First-principles data

GLLB-SC gives Ca₃PbF₈ (Pm3̄m) ((001)-plane biaxial strain: +1.6%, cell clamped out of plane) a calculated smallest direct gap of 8.783 eV.
hybrid DFT (HSE06) gives ordered Mg₀.₅Zn₀.₅O (R3m) (-1.5% equibiaxial strain in (0001)) a calculated smallest direct gap of 3.202 eV. Experimentally, Mg0.5Zn0.5O (alloy, P63mc) has a band gap of 4.5 eV (film).
hybrid DFT (HSE06) gives Sr2LiO2Br (R-3m) a calculated smallest direct gap of 4.691 eV.
DD-RSH-CAM predicts that In₂Al₂PAs₃ (P3m1) ((101̄0)-plane biaxial strain: +2.4%, cell clamped out of plane) has a calculated smallest direct gap of 1.152 eV.
DFT (PBEsol) gives spinel hafnium(IV) nitride a calculated smallest direct gap of 0.933 eV. Measurements on Hf3N4 (I-43d) find a band gap of 1.8 eV (at an unstated temperature, by x-ray absorption and emission).
hybrid DFT (HSE06) predicts that AuCuGa₂O₄ (P6̄m2) (fixed AgCuGa₂O₄ cell) has a calculated smallest direct gap of 2.952 eV.
HSEsol gives RaGaO₆I (P312) a calculated smallest direct gap of 4.258 eV.
RS-DDH predicts that Ca4LaB3O10 (Cm) (at 10 GPa) has a calculated smallest direct gap of 7.861 eV.
DFT (PBEsol) gives Ca₆HfS₈ (Fm3̄m) a calculated smallest direct gap of 2.096 eV.
BLYP gives Na₂PbGeSe₄ (Cm) a calculated smallest direct gap of 1.603 eV.
DFT (r2SCAN) predicts that SrPdH2 (R-3m) (on the lattice of BaPdH2) has a calculated smallest direct gap of 1.358 eV.
DFT (PBEsol) predicts that In2GaN3 (P-3m1) (+0.75% uniaxial strain along [0001]) has a calculated smallest direct gap of 0.562 eV.